[PET-OMAD-S (machine-learned potential)] delta′-NbN, at 5 GPa: average volume per atom = 10.3 Å³/atom [measured: NbN (P63/mmc) at ambient pressure: volume 10.55 Å³/atom (diffraction)]
[PET-OMat-S (machine-learned potential)] wurtzite CdSe, under biaxial strain of +2% in the (101̄0) plane, other dimensions fixed: lowest zone-centre optic mode frequency (negative when imaginary) = 38.70 cm⁻¹
[PBEsol+D3] CuInTe2 (I-42d), -1% biaxial strain in the (110) plane: strain-induced change in total energy = 1.772 meV per atom, avg. in-plane stress (+ = tension) = -0.946 GPa
[HSE06] Au2CdSiTe4 (I-4): formation enthalpy = -0.20 eV atom⁻¹